Compound; Space group; Case; experimental value; Functional; Remark; Result
paraelectric LiNbO3; -; under biaxial strain of +0.5% in the (0001) plane; unstrained LiNbO3 (R3c): smallest direct gap 3.8 eV (single crystal, optical absorption); HSE06@PBE; -; calculated smallest valence-to-conduction band gap at the same k-point 4.507 eV
monoclinic P4S5; #11; -; -; PBEsol+D3(BJ); -; CBM effective mass 0.77 mₑ
hexagonal Au2AlPbO4; #187; under biaxial strain of +1% in the (0001) plane; -; PET-OMat-S (machine-learned potential); -; "strain energy 1.184 meV/atom; average of the two in-plane principal stresses (tension taken as positive) 1.306 GPa"
AsSbSTe2; -; sheet, +1.5% biaxial strain in its plane; -; AM05; doubtful: the k-points may have missed a band edge, or a crossing of bands; calculated bandgap energy 0.83 eV
orthorhombic AgAl5; #59; at a pressure of 1.5 GPa; -; DFT-r2SCAN; -; calculated bandgap energy 0.00 eV
trigonal TiSn2S6; #164; -; -; PBE+D3(BJ); -; orientationally averaged effective hole mass (harmonic average) 0.940 mₑ
AlNbO4; P-4m2; at 4 GPa; -; DFT-PBE; -; "a 3.384 Å; c 5.145 Å; calculated density 5.182 g/cm3; mean nearest-neighbour distance 1.903 Å; shortest Al–neighbor distance in the first coordination shell 1.902 Å; longest Al bond length in the first coordination shell 1.902 Å"
monoclinic Nb6C5; #12; -; volume 12.00 Å³/atom (diffraction); DFT-PBE; -; volume 12.4 Å³/atom
Nb; Im-3m; -; density 8.57 g/cm³ (bc cubic, 293 K), a = 3.3 Å (body-centred cubic, 300 K, X-ray diffraction); DFT-PBEsol; -; "calculated density 8.825 g/cm3; mean nearest-neighbour distance 2.832 Å; a 3.270 Å; mean bond length between the Nb site and its 8 nearest neighbours 2.832 Å"
LuTiSeO6; P312; at 12 GPa; -; revPBE; -; calculated bandgap energy 0.00 eV
monoclinic ZrGeSi2O8; #6; -; -; SevenNet-0 (machine-learned potential); -; volume 9.7 Å³/atom
cuprite (Cu2O); -; -; C11 121 GPa, C12 105 GPa, C44 10.9 GPa (cubic); revPBE; -; "elastic stiffness c11 111.6 GPa; elastic stiffness c12 100.6 GPa; elastic stiffness c44 -0.51 GPa"
3C-SiC; #216; uniaxial [110] strain of +2%; unstrained SiC (F-43m): volume 10.35 Å³/atom (diffraction); MEAM (force field); -; volume 10.5 Å³/atom
Li2HfMoO6; R-3; -; -; SevenNet-l3i5 (machine-learned potential); without LO-TO splitting; highest-frequency Γ mode without LO–TO splitting 838 cm^-1
Ga2AlAs3; P3m1; -; -; PBE0@PBE; -; calculated smallest valence-to-conduction band gap at the same k-point 2.176 eV
hexagonal BN; #187; -; optical gap 6.04 eV (deep-UV cryogenic micro-photoluminescence of the exciton); GW (G0W0 from LDA); -; calculated bandgap energy 5.87 eV